DFT results

According to LC-ωPBE, the Pb_i× defect in Pb4Se3Te [Cmmm] (32-atom cell) (remark: doubtful) has a theoretical widest gap near the Fermi level of 3.633 eV.

According to SCAN0, CaAgTaS4 [Cmcm] has a theoretical widest gap near the Fermi level of 3.667 eV and a theoretical gap between filled and empty levels of 3.667 eV.

According to DFT-HSE06, the Si_Ge defect in BaAu2GeTe4 [I222] (1 in 4) has a theoretical widest gap near the Fermi level of 0.483 eV and a theoretical gap between filled and empty levels of 0.483 eV.

At the DFT-HSE06 level, the Ga_As× defect (site 4 of 4) in GaAl6P3As4 [Imm2] (28-atom cell) (remark: doubtful: a hybrid seldom loses a moment, so this one has probably kept a false state from its start) shows a theoretical widest gap near the Fermi level of 0.629 eV, a theoretical gap between filled and empty levels of 0.000 eV, a net spin moment of the cell of 0.000 μB and a largest spin moment on one atom of 0.000 μB.

At the DFT-r2SCAN level, a neutral In vacancy (site 1 of 2) in Cu4In3AlO8 [C2/m] (32-atom cell) shows a theoretical widest gap near the Fermi level of 0.862 eV and a theoretical gap between filled and empty levels of 0.000 eV.

According to HSEsol, KHSeO3 [P-1] has a theoretical widest gap near the Fermi level of 5.781 eV and a theoretical gap between filled and empty levels of 5.781 eV.

According to DFT (LDA), the Bi_Te defect (site 5 of 5) in Zn8Se3Te5 [Cm] (5% Bi) has a theoretical widest gap near the Fermi level of 0.284 eV and a theoretical gap between filled and empty levels of 0.000 eV.

At the r2SCAN+rVV10 level, a nanosheet of InGa3Se3S shows a theoretical widest gap near the Fermi level of 2.226 eV and a theoretical gap between filled and empty levels of 2.226 eV.

At the r2SCAN0 level, the Hf_Ni× defect (7-fold site) in HfNiSi [R-3m] (36-atom cell) (remark: doubtful) shows a theoretical widest gap near the Fermi level of 0.894 eV and a theoretical gap between filled and empty levels of 0.894 eV.

According to DFT-HSE06, the S_O defect in Ba2MnWO6 [I4/mmm] (1 in 18) (remark: not the ground state) has a theoretical widest gap near the Fermi level of 1.846 eV, a theoretical gap between filled and empty levels of 1.846 eV, a net spin moment of the cell of 15 μB and a largest spin moment on one atom of 4.301 μB.

At the r2SCANh level, scheelite-type LaAsO4 shows a theoretical widest gap near the Fermi level of 5.984 eV and a theoretical gap between filled and empty levels of 5.984 eV.

According to DFT-r2SCAN, the Cl_Te defect (site 3 of 6) in MgCd2Zn3Te6 [Pmm2] (1 in 12) has a theoretical widest gap near the Fermi level of 1.401 eV and a theoretical gap between filled and empty levels of 0.000 eV.

At the GW (G₀W₀@HSE06) level, the O_i× defect in Hf2Se3Te [Pm] (24-atom cell) shows a theoretical widest gap near the Fermi level of 1.244 eV and a theoretical gap between filled and empty levels of 1.244 eV.

At the DFT-HSE06 level, a neutral Te-on-Zn antisite in BeCdZnTe3 [P3m1] (24-atom cell) shows a theoretical widest gap near the Fermi level of 0.935 eV and a theoretical gap between filled and empty levels of 0.935 eV.

According to DFT-PBEsol, the Rh_Nb defect in KNbO3 [Pm] (1 in 6) has a theoretical widest gap near the Fermi level of 1.334 eV and a theoretical gap between filled and empty levels of 0.000 eV.

Experimentally, undoped I (phase not stated) has a band gap of 1.3 eV (approximate). At the HSE06+D3(BJ) level, the V_I× defect (site 3 of 4) in I [C2] (24-atom cell) shows a theoretical widest gap near the Fermi level of 1.482 eV, a theoretical gap between filled and empty levels of 0.053 eV, a net spin moment of the cell of 1 μB and a largest spin moment on one atom of 0.165 μB.

According to DFT-HSE06, RbAg2PS2Se2 [C2] has a theoretical widest gap near the Fermi level of 1.884 eV and a theoretical gap between filled and empty levels of 1.884 eV.

Measurements on undoped Cu3AsS4 (Pmn21) find a band gap of 1.24 eV. According to DFT-r2SCAN, the Al_As defect in Cu3AsS4 [Pmn2_1] (1 in 4) has a theoretical widest gap near the Fermi level of 1.199 eV and a theoretical gap between filled and empty levels of 0.000 eV.

According to HSE06+D3(BJ), the V_O× defect (site 3 of 4) in GeNO2 [Pm] (32-atom cell) has a theoretical widest gap near the Fermi level of 3.887 eV and a theoretical gap between filled and empty levels of 3.887 eV.

At the DFT-HSE06 level, a neutral Hg vacancy (site 1 of 5) in CdHg5Te6 [P3m1] (36-atom cell) shows a theoretical widest gap near the Fermi level of 0.238 eV and a theoretical gap between filled and empty levels of 0.000 eV.

At the DFT-r2SCAN level, the V_S× defect (site 4 of 8) in HgZn3S4 [R3m] (48-atom cell) shows a theoretical widest gap near the Fermi level of 0.744 eV and a theoretical gap between filled and empty levels of 0.744 eV.

According to DFT-HSE06, Mg2HgZn2Se5 [I-4m2] has a theoretical widest gap near the Fermi level of 1.855 eV and a theoretical gap between filled and empty levels of 1.855 eV.

At the GW (G₀W₀@r2SCAN) level, the B_C defect in LiScC2O6 [R-3] (1 in 8) shows a theoretical widest gap near the Fermi level of 4.854 eV and a theoretical gap between filled and empty levels of 2.074 eV.

According to r2SCAN+rVV10, the Li_Ta defect in fergusonite LuTaO4 [C2/c] (1 in 4) has a theoretical widest gap near the Fermi level of 3.099 eV and a theoretical gap between filled and empty levels of 0.776 eV.

At the DD-r2SCANH level, the P_Ga× defect (next to 4 As) in Ga2Al5PAs6 [Cm] (28-atom cell) shows a theoretical widest gap near the Fermi level of 0.774 eV and a theoretical gap between filled and empty levels of 0.531 eV.

According to DFT-PBEsol, the Cl_Br defect (site 1 of 3) in Rb2CuBr3 [Pnma] (1 in 24) has a theoretical widest gap near the Fermi level of 1.903 eV and a theoretical gap between filled and empty levels of 1.903 eV.

At the DD-RSH-CAM level, the K_Na defect in Na2B2Se7 [P-1] (1 in 8) shows a theoretical widest gap near the Fermi level of 2.917 eV and a theoretical gap between filled and empty levels of 2.917 eV.

At the DFT-HSE06 level, the N_O defect (5-fold site) in Na2UO4 [Pbam] (3.12% N) (remark: doubtful) shows a theoretical widest gap near the Fermi level of 1.942 eV.

At the DD-RSH-CAM level, a neutral O interstitial in K4ThO4 [C2/m] (27-atom cell) (remark: doubtful) shows a theoretical widest gap near the Fermi level of 2.641 eV.

At the DFT-HSE06 level, Zr substituting for Ca (site 2 of 3) in breyite (CaSiO3) [P-1] (1 in 6) shows a theoretical widest gap near the Fermi level of 5.382 eV, a theoretical gap between filled and empty levels of 0.777 eV, a net spin moment of the cell of 2 μB and a largest spin moment on one atom of 1.292 μB.

At the DFT (LDA) level, the Se_P defect (next to 1 Al and 3 Ga) in Ga2AlBP4 [P3m1] (1 in 16) shows a theoretical widest gap near the Fermi level of 0.793 eV and a theoretical gap between filled and empty levels of 0.000 eV.

According to M05-2X, the Hg_S× defect (next to 1 Hg and 3 Mg) in Mg2Hg2ZnS5 [Cm] (30-atom cell) has a theoretical widest gap near the Fermi level of 3.549 eV and a theoretical gap between filled and empty levels of 3.549 eV.